Calculated properties

HfPd$_4$Al$_3$ [R$\bar{3}$m] / LAK / volume 15.9 A^3/atom
Zn3Se2Te [P31m] / r2SCAN / volume 24.6 A^3/atom
LaAg2O4 [I41/a] / HSE06 / calculated band gap E$_g$ 0.00 eV
Ti$_4$O$_5$ [I4/m], (100) biaxial strain, ε = +1% / PBEsol+DMFT / largest local d moment surviving at long times in the paramagnet 0.188 μB / maximum short-time (τ = 0) d-shell moment 1.441 μB / mass enhancement factor 1.367
V$_3$Mn$_4$Si [Pmmm] / PBEsol+DMFT / largest local d moment surviving at long times in the paramagnet 0.593 μB / maximum short-time (τ = 0) d-shell moment 2.108 μB / mass enhancement factor 1.647
Mg$_2$AgF$_5$ [Cmcm] / PET-MAD-S 1.6 (machine-learned potential) / Hill shear modulus 30.83 GPa / polycrystalline Young's modulus (Hill) 81.55 GPa / polycrystalline Poisson's ratio ν (Hill average) 0.323 / polycrystalline longitudinal sound velocity 5.265 km s⁻¹ / polycrystalline transverse sound velocity 2.694 km s⁻¹ / Debye temperature from elastic constants 389.4 K
CaYCu$_4$ [F$\bar{4}$3m] / PET-MAD-S 1.6 (machine-learned potential) / formation enthalpy -0.10 eV atom⁻¹
Ta$_4$VW [C2/m] / LDA / DOS within ~0.2 eV of E$_F$ 1.239 states/eV per atom
Co$_6$NiTa$_2$V$_2$ [P3m1], (0001) biaxial strain, ε = -4.5% / rMS-RPBEl / DOS within ~0.4 eV of E$_F$ 0.766 states/eV per atom
Mg$_4$RhPd$_2$Ag [R$\bar{3}$m], (0001) biaxial strain, ε = +3% / r2SCAN / lattice parameter along the a axis 4.614 Å / lattice constant c 21.61 Å / crystal density 6.513 g/cm³ / mean distance to the closest neighbouring atom 2.655 Å / shortest Ag–neighbor distance in the first coordination shell 2.791 Å / distance from Ag to its farthest first-shell neighbor 3.192 Å
Hf3TiO8 [R-3m] / rSCAN / calculated min. direct gap 2.399 eV
selenium (Se) [C222$_1$], ε_[010] = -3%, uniaxial / rev-vdW-DF2 / calculated min. direct gap 1.220 eV; vs measured: unstrained Se (P3221): smallest direct gap 1.95 eV (at an unstated temperature)
CuAgBiO$_3$ [Pc] / HSE06 / calculated min. direct gap 0.424 eV
Ca$_3$HfCrO$_7$ [I4mm] / r2SCAN / crystal density 5.047 g/cm³ / mean distance to the closest neighbouring atom 2.047 Å / lattice parameter along the a axis 3.947 Å / lattice constant c 19.54 Å / average Cr-site bond length (6 nearest neighbors) 1.935 Å
Pt$_2$AgCu$_3$ [P4/mmm] / HSE06 / formation enthalpy -0.13 eV atom⁻¹
Fe$_3$IrN [Pm$\bar{3}$m] / PBEsol / crystal density 11.61 g/cm³ / mean distance to the closest neighbouring atom 2.040 Å / lattice parameter along the a axis 3.767 Å / average Fe-site bond length (2 nearest neighbors) 1.883 Å
Rb$_2$Ag$_2$ZrSe$_4$ [C222] / HSEsol / calculated band gap E$_g$ 2.38 eV
Ti$_3$Pt$_{12}$Cu [P4/mmm] / PBEsol / DOS within ~0.4 eV of E$_F$ 0.578 states/eV per atom / Hill shear modulus 111.1 GPa / polycrystalline Young's modulus (Hill) 292.2 GPa / C$_{11}$ 376.6 GPa / C$_{12}$ 206.5 GPa / C$_{13}$ 207.5 GPa
Ga7AlS8 [P3m1], -1% biaxial strain in the (0001) plane / HSE06+D3 / lattice parameter along the a axis 3.542 Å / lattice constant c 31.92 Å / crystal density 3.695 g/cm³ / mean distance to the closest neighbouring atom 2.313 Å / shortest Al–neighbor distance in the first coordination shell 2.296 Å / distance from Al to its farthest first-shell neighbor 2.505 Å
MgZn3STe3 [Amm2], -2% uniaxial strain along [100] / BLYP / orientationally averaged effective hole mass (harmonic average) 0.233 m_e
CrMnPt$_6$ [P4/mmm], (110) biaxial strain, ε = -1% / r2SCAN / lattice parameter along the a axis 3.910 Å / lattice constant c 7.722 Å / crystal density 17.97 g/cm³ / mean distance to the closest neighbouring atom 2.737 Å / shortest Pt–neighbor distance in the first coordination shell 2.737 Å / distance from Pt to its farthest first-shell neighbor 2.793 Å
Ga$_3$N$_2$P [R3] / LAK (remark: doubtful: it includes the strain energy of another functional's geometry) / formation enthalpy -0.41 eV atom⁻¹
Ti$_4$Mo$_3$ [C2/m] / LDA / DOS within ~0.2 eV of E$_F$ 1.330 states/eV per atom
HfTi2N3 [C2/m], +1% biaxial strain in the (010) plane / PBEsol / DOS within ~0.4 eV of E$_F$ 0.389 states/eV per atom / energy relative to the unstrained structure 3.915 meV/atom / mean biaxial stress (tension positive) 6.186 GPa